* SiSn in P3m1, -1% biaxial strain in the (11-20) plane: DFT-PBEsol strain normal to the (11-20) plane 0.875 %
* Cd3CSe in Pmmm: DFT (LDA) lowest optical phonon at the zone centre (negative if imaginary) -55.40 cm⁻¹
* BaTl2 in P63/mmc: RPBE (remark: doubtful) density of states within about 0.2 eV of the Fermi level 0.326 states/eV per atom
* SnMoSe4 in P-3m1: PBE+D3(BJ) energy of formation -0.30 eV/atom
* Sn3Si7 in I-4m2, -1.5% uniaxial strain along [001]: PET-OMAD-S (machine-learned potential) energy relative to the unstrained cell 1.127 meV/atom, uniaxial stress, positive in tension -0.938 GPa
* MgBiVO5 in P21/c, +2.4% biaxial strain in the (001) plane, other dimensions held: DFT (LDA) calculated smallest direct gap 3.054 eV
* Sn2SSe in R-3m: DFT-PBE elastic constant C44 43.57 GPa, Poisson's ratio (Hill average) 0.256, longitudinal speed of sound in a polycrystal 4.062 km/s, transverse speed of sound in a polycrystal 2.325 km/s, elastic Debye temperature 258.3 K
* antifluorite Li2Te, +1.5% uniaxial strain along [001]: DFT-PBE density 3.373 g/cm³, mean distance to the nearest neighbour 2.828 Å, shortest distance from Li to its first shell of neighbours 2.828 Å, longest distance from Li to its first shell of neighbours 2.828 Å, mean transverse strain -0.369 %; vs measured: unstrained Li2Te (fluorite, Fm-3m): density = 3.39 g/cm³ (X-ray)
* CsCl-type YRh: DFT-r2SCAN (remark: without LO-TO splitting) top optical phonon 147 cm-1
* RhCo2 in P-3m1: DFT-PBE (remark: without LO-TO splitting) top optical phonon 272 cm-1
* nordenskiöldine (CaB2SnO6), at 4 GPa: AM05 mean electron mass 0.76 m_e
* Mg4Ni3 in C2/m: DFT (LDA) (remark: doubtful: it includes the strain energy of another functional's geometry) energy of formation -0.01 eV/atom
* anatase-type ZrO2: DFT-PBEsol calculated smallest direct gap 4.033 eV; vs measured: ZrO2 (monoclinic, P21/c): smallest direct gap = 5.3 eV (electron energy loss spectroscopy)
* Li2TaSbO6 in R3, +2.4% biaxial strain in the (11-20) plane, other dimensions held: RPBE (remark: doubtful) mean electron mass 0.64 m_e
* clinoenstatite (MgSiO3) in P21/c, +1.2% uniaxial strain along [100]: rigid-ion Morse (force field) energy relative to the unstrained cell 0.811 meV/atom, uniaxial stress, positive in tension 2.051 GPa
* InCuAl2O4 in P-6m2: DFT-r2SCAN lowest optical phonon at the zone centre (negative if imaginary) 61.96 cm⁻¹
* B2 MgAg in Pm-3m: DFT-PBE calculated band gap 0.00 eV; vs measured: band gap = 0 eV (metallic, no gap)
* LaVSi3 in P63/mmc: DFT-PBE net moment 0.00 μB/atom
* K2SnBr6 in P21/c, -1% biaxial strain in the (001) plane: DFT-PBEsol volume 32.3 Å³/atom
* NaBaZrBiO6 in F-43m, +1.2% biaxial strain in the (001) plane: DFT-PBE volume 15.0 Å³/atom
* Pb2NbSnO6 in I4mm: DFT-PBE calculated band gap 0.00 eV
* MgZnSe2 in Cm, +1.2% uniaxial strain along [001]: DFT (LDA) hole mass (harmonic mean over directions) 0.340 m_e
* SrAl2 in Fd-3m, on the lattice of SrPd2: LAK density of states within about 0.2 eV of the Fermi level 0.403 states/eV per atom
* NbMoPt2 in Pm, -2% biaxial strain in the (001) plane: DFT-r2SCAN longest distance from Nb to its first shell of neighbours 3.052 Å, strain normal to the (001) plane 3.652 %